Computed values

Crystal	Space group	Case	lab value	Functional	Remark	Result
Sb2Ga2Se3Te3	P2/m, monoclinic	+3.6% shear strain between [010] and [100]	-	DFT (LDA)	-	calculated band gap 0.00 eV
scandium indium germanide ScInGe	Cmcm, orthorhombic	-	-	SOGGA	-	formation energy -0.49 eV/atom
V2CO	P6_3/mmc, hexagonal	+2.4% shear strain between [0001] and [1-100]	-	WC	-	density of states within about 0.2 eV of the Fermi level 0.610 states/eV per atom
scheelite-type CaMoO4	I4_1/a, tetragonal	+2% biaxial strain in the (001) plane	unstrained CaMoO4 (I41/a): band gap 3.87 eV (powder, optical band gap)	DFT-PBEsol	-	calculated band gap 3.38 eV
gallium aluminum phosphide GaAl6P7	R3m, rhombohedral	-	-	MACE-MPA-0 (machine-learned potential)	without LO-TO splitting	highest zone-center phonon frequency 449 cm-1
In4Se3S2	C2/m, monoclinic	-	-	LAK	-	calculated band gap 0.00 eV
iron iridium gallium germanide Fe4Ir2GaGe	P-4m2, tetragonal	-	-	DFT-HSE06	-	calculated band gap 0.00 eV
potassium strontium cadmium telluride K2SrCd2Te4	C2/m, monoclinic	-2.4% biaxial strain in the (010) plane	-	DFT-HSE06	-	calculated band gap 1.95 eV
Hf6NiGa2	P-62m	-	-	DFT-HSE06	-	density of states within about 0.2 eV of the Fermi level 0.618 states/eV per atom
La-Pd-Sn compound La2Pd2Sn	P4/mbm, tetragonal	-	-	DFT-PBEsol	-	density of states within about 0.2 eV of the Fermi level 0.596 states/eV per atom; shear modulus (Hill average) 30.73 GPa; Young's modulus (Hill average) 82.20 GPa; elastic constant C11 116.9 GPa; elastic constant C12 60.17 GPa; elastic constant C13 72.58 GPa
Sc-Ru-Au-Ga compound Sc4RuAu2Ga	R-3m, rhombohedral	-	-	MACE-MPA-0 (machine-learned potential)	-	bulk modulus 91 GPa
barium lanthanum palladium arsenide BaLaPd2As2	P-3m1, trigonal	-	-	PET-OMat-S (machine-learned potential)	-	shear modulus (Hill average) 24.99 GPa; Young's modulus (Hill average) 67.00 GPa; elastic constant C11 123.7 GPa; elastic constant C12 78.88 GPa; elastic constant C13 40.40 GPa; elastic constant C33 88.13 GPa
Mg2SnSiN4	I-4, tetragonal	+2% uniaxial strain along [001], other dimensions held	-	DFT-PBEsol	-	energy relative to the unstrained cell 2.662 meV/atom; uniaxial stress, positive in tension 3.687 GPa
In2Si2O7	C2/m	-4.5% biaxial strain in the (010) plane	-	DD-RSH-CAM	-	calculated band gap 6.63 eV
titanium ruthenium cobalt antimonide Ti2RuCoSb2	R3m, rhombohedral	-	-	SevenNet-0 (machine-learned potential)	without LO-TO splitting	highest zone-center phonon frequency 183 cm-1
TiPdGe	P-6m2	-	-	DFT (LDA)	-	density of states within about 0.2 eV of the Fermi level 0.575 states/eV per atom